We ran r2SCAN on C$_{3}$HfTa$_{2}$ (space group Immm, no. 71) and found that its volume is 11.5 Å³ per atom.
We ran HSEsol on Cd$_{8}$Sb$_{15}$Si$_{9}$ (space group C2, no. 5) (no spin) and found that its volume is 28.8 Å³ per atom.
When Cu$_{6}$O$_{8}$Ti (space group I422, no. 97) is calculated with r2SCAN, the volume is 12.3 Å³ per atom.
When O$_{6}$S$_{2}$Sn (space group Pa$\bar{3}$, no. 205) (no spin) is calculated with r2SCAN, the volume is 14.2 Å³ per atom.
We ran r2SCAN+rVV10 on MgTe$_{3}$Zn$_{2}$ (space group Cc, no. 9) and found that its volume is 29.8 Å³ per atom.
We ran r2SCAN on BaCaSi (space group Pnma, no. 62) and found that its volume is 33.0 Å³ per atom.
When ordered Hf$_{0.2}$Zr$_{0.8}$N (space group R$\bar{3}$m, no. 166) is calculated with r2SCAN, the volume is 12.0 Å³ per atom.
When Bi2Sn3Se6 (space group R-3m) is calculated with r2SCAN+rVV10, the volume is 27.9 Å³ per atom.
We ran HSEsol on Bi$_{6}$O$_{8}$S (space group R$\bar{3}$, no. 148) and found that its volume is 18.1 Å³ per atom.
We ran r2SCAN on cubic PbHfO3 (space group Pm-3m) and found that its volume is 14.1 Å³ per atom. Experiment gives PbHfO3 (Pbam) a volume of 14.10 Å³/atom (100 K, diffraction).
When Ba3Te4O11 (space group P-1) is calculated with r2SCAN+rVV10, the volume is 18.1 Å³ per atom. Measurements on it find a volume of 18.23 Å³/atom (diffraction).
When Ga8SiO14 (space group Pmc21) is calculated with r2SCAN, the volume is 12.6 Å³ per atom.